First-principles data

At the r2SCAN level, rhombohedral Hg₄Zr₉N₆ in R-3m shows a mean atomic volume of 15.8 Å3/atom. According to r²SCAN+rVV10, monoclinic Cu₂SiS₃(010) surface has a surface formation energy of 0.66 J m⁻². At the r2SCAN level, Mn2TaAl in Fm-3m shows a net spin moment of 1.15 μB per atom. At the r²SCAN+rVV10 level, tetragonal Ba₂HfO₄ in I4/mmm shows a compression modulus of 124 GPa. According to r2SCAN, Ge12Si12O47Te in P1 has a formation energy per atom of -2.28 eV atom⁻¹. At the band alignment in G0W0 (on r²SCAN's bands) level, the (010) surface of InClF2 in Cmcm shows a G₀W₀ ionisation potential (IP) of 10.57 eV and a depth of the G0W0 conduction band minimum below the vacuum level at the most stable surface of 5.24 eV. According to r²SCAN+rVV10, monoclinic HfSnO₄ in P2/c has a compression modulus of 199 GPa. At the r2SCAN level, rhombohedral Co₃NiIr₄As₂₄ in R-3 shows a net spin moment of 0.00 μB per atom. At the r²SCAN+U level, Y16Ni15HfO56 in R-3m shows a net spin moment of 0.00 μB per atom. At the r²SCAN+rVV10 level, orthorhombic KGaTa₄Te₄ in Immm shows a calculated density of 8.31 g/cm3, a ΔE vs. competing phases of -31 meV/atom, an E_coh of 5.30 eV atom⁻¹ and a Fermi-level density of states of 0.25 per eV per atom. According to r2SCAN, trigonal NaY₂BiS₂(01-12) surface in P-3m1 has a surface formation energy of 0.45 J m⁻². According to r2SCAN, orthorhombic CaFeB₂ in Pnma has a calculated electronic band gap of 0.00 eV. According to r2SCAN, Rb2Ga2O(BO3)2 in P21/c has a rigidity modulus of 16 GPa and a Young's modulus of 42 GPa. According to r2SCAN, cubic BaLa₃Cu₄O₁₂ in Im-3 has a calculated density of 7.19 g/cm3, a ΔE vs. competing phases of 29 meV/atom, an E_coh of 5.26 eV atom⁻¹ and a Fermi-level density of states of 0.21 per eV per atom. At the r2SCAN level, orthorhombic TaNiAs in Pnma shows a mean atomic volume of 14.0 Å3/atom. At the r2SCAN level, YNi2Zn3 in P6/mmm shows a calculated density of 7.35 g/cm3, a ΔE vs. competing phases of -13 meV/atom, an E_coh of 3.38 eV atom⁻¹ and a Fermi-level density of states of 0.69 per eV per atom. According to HSE06, monoclinic SrLa₄O₇ in C2/m has a net spin moment of 0.00 μB per atom. According to r²SCAN+rVV10, tetragonal CsHf₆Te₂Se₂ in P4mm has a formation energy per atom of -0.91 eV atom⁻¹. According to r2SCAN, CoIr3Be4 in Im-3m has a rigidity modulus of 120 GPa and a Young's modulus of 308 GPa. As measured, LaCoO3 (R-3c) has a formation enthalpy of -1232 kJ/mol, or -2.554 eV/atom (powder, 298.15 K, acid solution calorimetry). At the r²SCAN+U level, LaCoO3 in P-1 shows a formation energy per atom of -2.55 eV atom⁻¹. According to r²SCAN+rVV10, hexagonal Rb₁₃Ag₂P₅ in P6₃/mmc has a mean atomic volume of 36.6 Å3/atom. At the HSE06 level, rhombohedral BeSnF₄ in R3 shows a calculated electronic band gap of 5.74 eV. At the HSE06 level, tetragonal Cu₃Be₂Ga₃Te₈ in P-4 shows a calculated Eg^dir of 1.64 eV and a calculated Eg (with SOC) of 1.33 eV. According to r2SCAN, tetragonal HfMo₂O₈ in P4/nnc has a rigidity modulus of 40 GPa and a Young's modulus of 97 GPa.